First-principles data

trigonal ordered Zn0.5Mg0.5Se0.5Te0.5 [P3m1] by PET-MAD-S 1.6 (machine-learned potential) → formation energy per atom -0.9 eV/atom
cubic Ag3Fe [Pm-3m], at the lattice parameters of AlAg3 by PET-OMat-S (machine-learned potential) → lowest ω_opt(Γ) (< 0 if imaginary) 89.41 cm^-1
tetragonal ordered SrZr0.5Hf0.5O3 [P4mm] by PBE → formation energy per atom -3.3 eV/atom
rhombohedral BiS2Tl [R-3m], (0001) biaxial strain, ε = +1.5% by r2SCAN → lowest ω_opt(Γ) (< 0 if imaginary) 38.18 cm^-1
delta-HfN by PBE → mass density 13.62 g/cm³, average nearest-neighbour interatomic distance 2.272 Å, length of lattice vector a 4.544 Å, ⟨dNN⟩ (Hf site, 6-fold coordination) 2.272 Å [measured: density = 13840 kg/m³, a = 4.525 Å]
tetragonal CHfNTi [P4/mmm], (001) biaxial strain, ε = +2.25% by MACE-MPA-0 (machine-learned potential) → lowest ω_opt(Γ) (< 0 if imaginary) 169.0 cm^-1
rhombohedral CoMn2NiP2 [R3m], under 6 GPa by PBEsol → near-Fermi-level density of states (DOS, window half-width ≈ 0.2 eV) 0.350 states/eV per atom, spin polarization near the Fermi level 99.91 %, maximum atom-resolved spin moment 3.212 μ_B
rock-salt SSr, +3% uniaxial deformation along [001] by LAK → hole conductivity effective mass (directional harmonic mean) 0.614 m_e, E_strain 7.572 meV atom⁻¹, σ (uniaxial, tension positive) 2.904 GPa
CrFeGa2 [P4/mmm] by WC → near-Fermi-level density of states (DOS, window half-width ≈ 0.4 eV) 0.756 states/eV per atom, maximum atom-resolved spin moment 2.970 μ_B
monoclinic ordered Hf0.5Ti0.5O2 [P21/m] by MACE-MPA-0 (machine-learned potential) → atomic volume 11 Å³/atom
orthorhombic ordered Hg0.5Mg0.5Se0.5Te0.5 [Pmm2] by PBEsol → lowest ω_opt(Γ) (< 0 if imaginary) 27.52 cm^-1
NbWAl10 [P312], +1.5% biaxial strain in the (0001) plane by PBEsol (remark: doubtful) → near-Fermi-level density of states (DOS, window half-width ≈ 0.4 eV) 0.313 states/eV per atom